DFT results

| Formula | Symmetry | System | observed | Method | Remark | Result |
|---|---|---|---|---|---|---|
| PtAu2Fe4 | Cmmm | - | - | DFT-PBEsol | - | mean density of states in a window of roughly ±0.2 eV centred on EF 0.844 states/eV per atom; spin polarization around the Fermi energy -58.87 %; maximum atom-resolved spin moment 2.647 μ_B |
| TiPtIn | P-62m | - | - | DFT (LDA) | - | mean density of states in a window of roughly ±0.2 eV centred on EF 0.758 states/eV per atom; maximum atom-resolved spin moment 0.000 μ_B |
| CuZr | Pm-3m | - | - | DFT-PBEsol | - | mean density of states in a window of roughly ±0.2 eV centred on EF 1.365 states/eV per atom; mean Fermi speed 2.978 10⁵ m/s |
| MoIr2Co | Cmcm | - | - | vdW-DF3-opt2 | - | mean density of states in a window of roughly ±0.2 eV centred on EF 0.864 states/eV per atom |
| CoPdNi2Si4 | Pm | ε_biax = -3% in the (001) plane | - | DFT-HSE06 | - | mean density of states in a window of roughly ±0.2 eV centred on EF 0.157 states/eV per atom |
| ReMoP2 | P63/mmc | - | - | DFT-r2SCAN | - | mean density of states in a window of roughly ±0.2 eV centred on EF 0.361 states/eV per atom; shear modulus (VRH average) 135.8 GPa; polycrystalline Young's modulus (Hill) 344.2 GPa; stiffness matrix element C11 350.1 GPa; stiffness matrix element C12 157.2 GPa; stiffness matrix element C13 183.1 GPa |
| iron platinum | Pm-3m | - | FePt (P4/mmm): ordered moment = 2.8 μB (for Fe) | SCAN+rVV10 | not the ground state | mean density of states in a window of roughly ±0.2 eV centred on EF 1.022 states/eV per atom; mean Fermi speed 3.869 10⁵ m/s; spin polarization around the Fermi energy -73.06 %; maximum atom-resolved spin moment 3.229 μ_B; total-energy difference E − E_P4/mmm 193.5 meV atom⁻¹ |
| Pd2FeCo | Imm2 | using the Mn2FeCo cell parameters | - | DFT-PBEsol | - | mean density of states in a window of roughly ±0.2 eV centred on EF 1.064 states/eV per atom; mean Fermi speed 2.317 10⁵ m/s; spin polarization around the Fermi energy -36.53 %; maximum atom-resolved spin moment 2.621 μ_B; magnetocrystalline anisotropy energy (positive for an easy axis) -0.079 meV atom⁻¹; magnetocrystalline anisotropy energy density (positive for an easy axis) -1.177 MJ/m³ |
| NbGe2 | I4/mmm | +0.75% biaxial strain in the (001) plane | - | r2SCAN+D3(BJ)-ATM+SOC | - | mean density of states in a window of roughly ±0.2 eV centred on EF 0.296 states/eV per atom; mean Fermi speed 7.328 10⁵ m/s; strain energy 1.873 meV atom⁻¹; average in-plane normal stress (+ tensile, − compressive) 2.500 GPa |
| In3Ga2P2Bi3 | R3m | using the In3Ga2P2Sb3 cell parameters | - | DFT-PBEsol | - | mean density of states in a window of roughly ±0.2 eV centred on EF 0.143 states/eV per atom |
| SrMgPd2Hg | I-4m2 | - | - | DFT-r2SCAN | - | mean density of states in a window of roughly ±0.2 eV centred on EF 0.356 states/eV per atom |
| Bi-IV | Cmce | +4.5% uniaxial strain along [001] | - | DFT-r2SCAN | doubtful | mean density of states in a window of roughly ±0.2 eV centred on EF 0.573 states/eV per atom |
| NiAgAs | F-43m | - | - | DFT-HSE06 | - | mean density of states in a window of roughly ±0.2 eV centred on EF 0.427 states/eV per atom; mean Fermi speed 8.939 10⁵ m/s |
| SrCaPd2In4Si2 | C2 | - | - | r2SCAN+SOC | - | mean density of states in a window of roughly ±0.2 eV centred on EF 0.261 states/eV per atom |
| TiMnAg6 | P4/mmm | - | - | BEEF-vdW | - | mean density of states in a window of roughly ±0.2 eV centred on EF 0.825 states/eV per atom; spin polarization around the Fermi energy 12.49 %; maximum atom-resolved spin moment 4.211 μ_B |
| BaSrIn2Sb2 | P-3m1 | using the BaSrAg2Sb2 cell parameters | - | DFT-r2SCAN | - | mean density of states in a window of roughly ±0.2 eV centred on EF 0.206 states/eV per atom |